Computed values

Q: What does HSE06@PBE give for the Al3Sb2As(11-20) surface [P3m1] (8.6 Å film)?
A: The conduction band minimum below the vacuum level is 3.9 eV.

Q: What does GGA-PBEsol give for NbVO5 [Cm]?
A: The cell length a is 12.25 Å, the b-axis lattice constant is 3.699 Å, the c is 4.009 Å, the ρ is 4.093 g cm⁻³, the mean distance to the closest neighbouring atom is 1.758 Å and the lattice parameter β (conventional cell) is 90.82 degrees.

Task: estimate the WC result for the (111) surface of L12 AuAg3 [Pm-3m] (9.6 Å film) (remark: doubtful).
Answer: mean density of states in a window of roughly ±0.2 eV centred on EF 0.235 states/eV per atom

In the lab, ZnS (F-43m) shows a formation enthalpy of -206.1 kJ/mol.
Q: What does r2SCAN+D3(BJ) give for zinc-blende ZnS (remark: doubtful: it includes the strain energy of another functional's geometry)?
A: The ΔEf is -1.0 eV per atom.

Q: What does r2SCAN+D3(BJ) give for a sheet of rhombohedral Sb2Te3 [R-3m] (2 layers)?
A: The cleavage energy is 0.3 J m⁻².

Q: What does GGA-PBEsol give for ScGaZnO4 [R3m]?
A: The atomic volume is 11 Å^3/atom.

Q: What does GGA-PBEsol give for a Zn_Co center in FeCoNi [P3m1] (25% Zn)?
A: The mean density of states in a window of roughly ±0.4 eV centred on EF is 1.177 states/eV per atom, the spin polarization near the Fermi level is -47.94 %, the total spin moment ms of the cell is 16.49 μB and the largest on-site spin moment is 2.354 μB.

Q: What does GGA-PBEsol give for ordered Zr0.5Ti0.5Si [P21/m]?
A: The calculated energy gap is 0.0 eV.

Q: What does optB88-vdW give for a (001) film of GaAl4 (about 12 Å thick ({311} on the underlying cubic axes))?
A: The workfunction is 4.2 eV.

Task: estimate the GGA-PBEsol result for ZrTa2C3 [P-3m1].
Answer: mean density of states in a window of roughly ±0.4 eV centred on EF 0.291 states/eV per atom

Experiment gives bulk ZnSe (wurtzite, P63mc) a band gap of 2.8 eV (300 K, direct).
Task: estimate the LDA result for the wurtzite ZnSe(10-10) surface (13.8 Å film).
Answer: calculated energy gap 1.6 eV

Q: What does LDA give for InSc2AlO6 [R3]?
A: The bulk modulus B is 202 GPa.

Q: What does LDA give for the CrB-type NiB(001) surface (5.9 Å film)?
A: The mean density of states in a window of roughly ±0.2 eV centred on EF is 0.324 states/eV per atom.

Task: estimate the GGA-PBE result for Ca3SSe2 [P-6m2].
Answer: single-crystal elastic constant C13 24.08 GPa, single-crystal elastic constant C33 112.0 GPa and single-crystal elastic constant C44 26.47 GPa

Task: estimate the r²SCAN result for an Al_C center (site 1 of 2) in CSi3 [P3m1] (1 in 8).
Answer: cell length a 3.489 Å, c 11.79 Å, mean dopant-site bond length (CN = 4) 2.310 Å and relative change in mean atomic volume 5.617 %

Q: What does GGA-PBEsol give for the (100) surface of Li3PS4 [I-42m] (8.3 Å film)?
A: The surface energy per unit area is 0.5 J m⁻².

As measured, In (I4/mmm) has a volume of 25.49 Å³/atom (diffraction).
Task: estimate the GGA-PBEsol result for In [Im-3m].
Answer: atomic volume 26 Å^3/atom

Q: What does GGA-PBE give for the GeC5Si2(010) surface [Cm] (4.5 Å film)?
A: The workfunction is 5.1 eV.

Q: What does GGA-PBEsol give for ZnHfO3 [R3c]?
A: The atomic volume is 12 Å^3/atom.

Task: estimate the GGA-PBE result for IrRhNiAl3 [P4mm] (remark: doubtful: the average over energy may be far from the value at the Fermi level itself, and can even change the other way).
Answer: mean density of states in a window of roughly ±0.4 eV centred on EF 0.384 states/eV per atom

Task: estimate the GGA-PBE result for the Pb2Si(010) surface [Imm2] (20.8 Å film) (remark: doubtful: the cells may differ in a second way, such as a distortion that only some of them made, so their differences needn't come from the stated change).
Answer: mean distance to the closest neighbouring atom 2.765 Å, geometric slab thickness excluding atomic radii 15.97 Å and closest atom–atom distance 2.358 Å

Q: What does GGA-PBEsol give for a thin (111)-oriented layer of RuGe2 (about 14 Å thick)?
A: The cell length a is 4.143 Å, the mean distance to the closest neighbouring atom is 2.488 Å and the thickness t measured between outermost atomic centres is 11.55 Å.

Task: estimate the GGA-PBE result for the Cu3Au-type VPt3(111) surface (13.6 Å film).
Answer: mean distance to the closest neighbouring atom 2.686 Å, geometric slab thickness excluding atomic radii 11.32 Å and closest atom–atom distance 2.597 Å

Task: estimate the GGA-PBEsol result for wurtzite MgTe [P63mc].
Answer: relative permittivity εr (electronic contribution, averaged over directions) 5.574, orientationally averaged refractive index in the long-wavelength limit 2.361 and refractive index difference ne − no 0.027